DFT results

| Formula | Symmetry | Case | observed | Theory | Atomic volume [Å3/atom] |
|---|---|---|---|---|---|
| BaSrZr2O6 | No. 44 | 20 GPa | - | PBEsol | 13 |
| Ru3IrO8 | C2/m | - | - | r²SCAN | 11 |
| YBO3 | No. 221 | - | YBO3 (Cmcm): volume 10.89 Å³/atom (diffraction) | PBE | 9 |
| SrAg2Si2 | No. 139 | (001) biaxial strain, ε = -2% | unstrained SrAg2Si2 (I4/mmm): volume 20.11 Å³/atom (diffraction) | PET-OMAD-S (machine-learned potential) | 19 |